Calculated properties

1. CaCuOS in Pmmm: SevenNet-l3i5 (machine-learned potential) ΔHf -1.2 eV atom⁻¹
2. La₂Na₂O₁₀Sn₃ in I4/mmm: SevenNet-l3i5+D3(BJ) (machine-learned potential) ΔHf -2.2 eV atom⁻¹
3. Ge₂InSbTe₅ in P3m1, ordered P3m1 structure with 10% unlike-atom pairs: rVV10 ΔHf -0.1 eV atom⁻¹
4. AsGaInP in R3m: PBE ΔHf -0.3 eV atom⁻¹
5. Bi₃GeS₇Sb in P3m1: LDA ΔHf -0.4 eV atom⁻¹
6. Sn₃Th₅ in P6₃/mcm: r²SCAN ΔHf -0.6 eV atom⁻¹ [observed: formation enthalpy = -510.4 kJ/mol (298 K, direct synthesis calorimetry)]
7. HfZr3C2N2 in Cm: PBE ΔHf -1.4 eV atom⁻¹
8. Ga₄Mo in Immm: PBE ΔHf 0.1 eV atom⁻¹
9. WMo3Se8 in P-6m2: rVV10 ΔHf -0.6 eV atom⁻¹
10. Au₄Cu₂Ho₃Mn₅ in Pmmn: PBE ΔHf -0.1 eV atom⁻¹
11. Hf₃O₈Zr in C2/m: MACE-MPA-0 (machine-learned potential) ΔHf -3.7 eV atom⁻¹
12. CHfMoP in P3m1: LDA ΔHf -0.6 eV atom⁻¹
13. Pr2Fe3Ga9 in Cmcm: PBE ΔHf -0.3 eV atom⁻¹
14. HgZnSSe in P3m1: PBEsol ΔHf -0.4 eV atom⁻¹
15. Co2RuPdSi8 in Pmm2: PBE ΔHf -0.4 eV atom⁻¹
16. PbSi5Ge6 in P-4m2: PBEsol ΔHf 0.1 eV atom⁻¹